Computed values

| Compound | Symmetry | Theory | Average volume per atom [A^3/atom] | measured |
|---|---|---|---|---|
| PaAlSi$_{2}$ | #164 | r2SCAN | 19.3 | - |
| PaTe | #221 | r2SCAN+rVV10 | 26.6 | - |
| Gd$_{2}$Ni$_{2}$AlC | #71 | r2SCAN | 17.7 | - |
| Ho2Ni2In | Cmmm | r2SCAN | 19.9 | - |
| Pt$_{3}$Cu$_{2}$Zn | #65 | r2SCAN | 13.7 | - |
| CsLiLu$_{2}$O$_{4}$ | #186 | r2SCAN | 15.1 | - |
| A15 Ti$_{3}$Hg | - | r2SCAN+rVV10 | 17.1 | volume = 17.44 Å³/atom (diffraction) |
| AgPt$_{7}$O$_{16}$ | #2 | r2SCAN | 10.9 | - |
| YbGaSiH | #156 | r2SCAN | 15.9 | - |
| AcPt3Zn2 | P6/mmm | PBE | 18.9 | - |
| A15 Ti$_{3}$Pt | - | r2SCAN+rVV10 | 15.8 | volume = 15.91 Å³/atom (diffraction) |
| Y$_{2}$NiIn | #63 | r2SCAN | 23.6 | - |
| ZrCu$_{5}$Al$_{7}$H | #8 | r2SCAN | 13.3 | - |
| NbPSe | Immm | PBE | 17.6 | volume = 17.15 Å³/atom (diffraction) |
| scheelite yttrium niobate | - | BEEF-vdW | 12.8 | YNbO4 (C2/c): volume = 12.22 Å³/atom (diffraction) |
| Lu$_{5}$Ir$_{3}$ | #193 | r2SCAN | 21.6 | - |
| defect chalcopyrite zinc gallium selenide | #82 | HSE06+D3 | 23.1 | - |
| alpha-potassium tetrabromozincate | - | r2SCAN+rVV10 | 32.0 | volume = 33.26 Å³/atom (291 K, diffraction) |
| lithium selenate (Li$_{2}$SeO$_{4}$) | #122 | r2SCAN | 11.6 | Li2SeO4 (R-3): volume = 12.41 Å³/atom (diffraction) |
| niobium dioxyfluoride (NbO$_{2}$F) | #38 | r2SCAN+D4 | 15.4 | - |
| RbAg$_{2}$AsS$_{4}$ | #23 | r2SCAN+rVV10 | 24.1 | - |
| TbTh$_{2}$Al$_{7}$ | #65 | r2SCAN | 21.5 | - |
| Rb2NaAgH4 | I-4 | r2SCAN | 19.2 | - |
| YGeCl$_{5}$ | #12 | r2SCAN+D4 | 30.3 | - |
| copper iodide-IV | - | HSE06+D3 | 25.1 | CuI (F-43m): volume = 29.08 Å³/atom (diffraction) |
| calcium imide (CaNH) | #129 | r2SCAN | 12.8 | - |
| fluorite protactinium dioxide | - | PBE | 13.5 | volume = 14.00 Å³/atom (diffraction) |
| Rb$_{9}$I$_{7}$ | #225 | r2SCAN+rVV10 | 52.8 | - |
| SrYPd$_{2}$ | #146 | LDA | 23.4 | - |
| Nd$_{4}$Ni$_{2}$PbSb$_{3}$ | #25 | r2SCAN | 27.1 | - |
| zinc orthophosphate (Zn$_{3}$(PO$_{4}$)$_{2}$) | #1 | r2SCAN+rVV10 | 10.9 | Zn3(PO4)2 (C2/c): volume = 12.80 Å³/atom (diffraction) |
| Ag$_{3}$Bi$_{5}$I$_{12}$ | #146 | r2SCAN | 41.8 | - |